Volume: calculated and measured

### NiRe2O8·4H2O (P-1)
| source | value | notes |
|---|---|---|
| measured | 11.75 Å³/atom | diffraction |
| r²SCAN+U+rVV10 | 10.8 Å³/atom | calculated |

### CuC2NH5I (C2/c)
| source | value | notes |
|---|---|---|
| measured | 12.16 Å³/atom | 90 K, diffraction |
| measured | 12.18 Å³/atom | 150 K, diffraction |
| measured | 12.18 Å³/atom | 293 K, diffraction |
| HSE06+D3 | 11.43 Å³/atom | calculated |
| r²SCAN+rVV10 | 11.43 Å³/atom | calculated |

### YbMgPd (Pnma)
| source | value | notes |
|---|---|---|
| measured | 21.93 Å³/atom | diffraction |
| DFT (r2SCAN) | 21.51 Å³/atom | calculated |

### Cs2Li2GeO4 (P-1)
| source | value | notes |
|---|---|---|
| measured | 16.72 Å³/atom | diffraction |
| DFT (r2SCAN) | 16.74 Å³/atom | calculated |
| DFT-PBE | 17.54 Å³/atom | calculated |
| the RPA on the volume (on r²SCAN's orbitals) | 16.51 Å³/atom | calculated |

### LaEuI4 (C2/c)
| source | value | notes |
|---|---|---|
| measured | 38.22 Å³/atom | diffraction |
| r²SCAN+rVV10 | 38.19 Å³/atom | calculated |

### Pb3Fe2(PO4)4 (P21/c)
| source | value | notes |
|---|---|---|
| measured | 13.54 Å³/atom | diffraction |
| r²SCAN+U | 13.72 Å³/atom | calculated |

### EuV2Al20 (Fd-3m)
| source | value | notes |
|---|---|---|
| measured | 16.85 Å³/atom | diffraction |
| DFT (r2SCAN) | 16.34 Å³/atom | calculated |

### C4H4N2S2 (P21/c)
| source | value | notes |
|---|---|---|
| measured | 12.24 Å³/atom | 100 K, diffraction |
| r²SCAN+rVV10 | 12.06 Å³/atom | calculated |

### Tb2O3 (Ia-3)
| source | value | notes |
|---|---|---|
| measured | 15.36 Å³/atom | diffraction |
| DFT (r2SCAN) | 15.21 Å³/atom | calculated |

### monoclinic Bi5O7I
| source | value | notes |
|---|---|---|
| measured | 18.93 Å³/atom | diffraction |
| r²SCAN+rVV10 | 18.73 Å³/atom | calculated |
| HSE06+D3 | 18.07 Å³/atom | calculated |

### CeMoO4Cl (Pc)
| source | value | notes |
|---|---|---|
| measured | 15.71 Å³/atom | 297 K, diffraction |
| DFT (r2SCAN) | 15.75 Å³/atom | calculated |
| DFT (LDA) | 14.44 Å³/atom | calculated |
| PBE0 | 15.87 Å³/atom | calculated |

### Nd4GaSbS9 (Aea2)
| source | value | notes |
|---|---|---|
| measured | 23.14 Å³/atom | 293 K, diffraction |
| DFT (r2SCAN) | 23.8 Å³/atom | calculated |